MACE-MPA-0 (machine-learned potential) predicts that rhombohedral NaNbO$_{3}$ (space group R3m, #160) ((0001) in-plane biaxial strain of +1.6%) has a volume of 13 Å³ per atom. As measured, unstrained NaNbO3 (Pbcm) has a volume of 11.92 Å³/atom (diffraction).
SevenNet-l3i5+D3(BJ) (machine-learned potential) gives Mg2GeSiO6 (space group Cc) a volume of 11 Å³ per atom.
PET-OMat-S (machine-learned potential) predicts that monoclinic Rb$_{2}$GeSe$_{3}$ (space group C2/m, #12) has a volume of 37 Å³ per atom. Measurements on Rb2GeSe3 (C2/m) find a volume of 33.99 Å³/atom (diffraction).
PET-MAD-S 1.6 (machine-learned potential) predicts that GeSi2O6 (space group C222) (at 3 GPa) has a volume of 14 Å³ per atom.
r²SCAN predicts that tetragonal TaN (space group I4$_{1}$md, #109) ((110) in-plane biaxial strain of -1.5%) has a volume of 11 Å³ per atom. In experiments on unstrained TaN (P6/mmm), the volume is 11.31 Å³/atom (diffraction).
BLYP predicts that orthorhombic SrHf$_{7}$ (space group Pmm2, #25) has a volume of 25 Å³ per atom.
PET-MAD-S 1.6 (machine-learned potential) gives CuGaSeTe (space group I212121) a volume of 25 Å³ per atom.
GGA-PBEsol gives rhombohedral SrZn$_{3}$O$_{4}$ (space group R-3m, #166) a volume of 11 Å³ per atom.
GGA-PBEsol gives tetragonal W$_{3}$MoO$_{12}$ (space group P4mm, #99) (P = 4 GPa) a volume of 14 Å³ per atom.
GFN1-xTB (tight binding) gives orthorhombic Ti$_{4}$VCN$_{4}$ (space group Immm, #71) ((001) in-plane biaxial strain of -1%) a volume of 9 Å³ per atom.
Vashishta (force field) predicts that β-cristobalite SiO$_{2}$ (space group I-42d, #122) (P = 7.5 GPa) has a volume of 12 Å³ per atom. Measurements on SiO2 (P3221) at ambient pressure find a volume of 12.56 Å³/atom (diffraction).
CHGNet 0.3.0 (machine-learned potential) predicts that B2 CoSi has a volume of 10 Å³ per atom.
vdW-DF-cx predicts that cubic GaS (space group Fm-3m, #225) has a volume of 18 Å³ per atom. When GaS (P63/mmc) is measured, the volume is 21.57 Å³/atom (diffraction).
GGA-PBEsol gives half-Heusler MnNiSb (space group F-43m) a volume of 16 Å³ per atom. Experiment gives it a volume of 17.16 Å³/atom (diffraction).
GGA-PBEsol predicts that tetragonal ThGeO$_{4}$ (space group I4$_{1}$/a, #88) has a volume of 13 Å³ per atom. Experiment gives ThGeO4 (I41/amd) a volume of 14.24 Å³/atom (diffraction).
GGA-PBEsol predicts that Ti3SiO8 (space group R-3) has a volume of 9 Å³ per atom.
r²SCAN predicts that tetragonal Y$_{2}$Lu$_{5}$GaN$_{8}$ (space group P4/mmm, #123) has a volume of 13 Å³ per atom.
r²SCAN predicts that Sc2TaNbO8 (space group I-4) has a volume of 11 Å³ per atom.
GGA-PBE gives monoclinic Ti$_{3}$NiSi$_{4}$ (space group Pm, #6) ((001) in-plane biaxial strain of +1%) a volume of 14 Å³ per atom.
DFT-LDA gives trigonal Ga$_{2}$Ge$_{2}$Se$_{2}$S$_{3}$ (space group P3m1, #156) a volume of 19 Å³ per atom.
GGA-PBEsol gives tetragonal Cs$_{2}$AgGaCl$_{6}$ (space group P4/mmm, #123) (P = 2 GPa) a volume of 25 Å³ per atom.
PW91 predicts that orthorhombic InGaAlP$_{3}$ (space group Imm2, #44) has a volume of 23 Å³ per atom.
GGA-PBE gives Pt5RuGe2Si (space group Pm) (-1% biaxial strain in the (100) plane) a volume of 15 Å³ per atom.
GGA-PBE gives orthorhombic LaTiNO$_{2}$ (space group Pmma, #51) (P = 5 GPa) a volume of 12 Å³ per atom.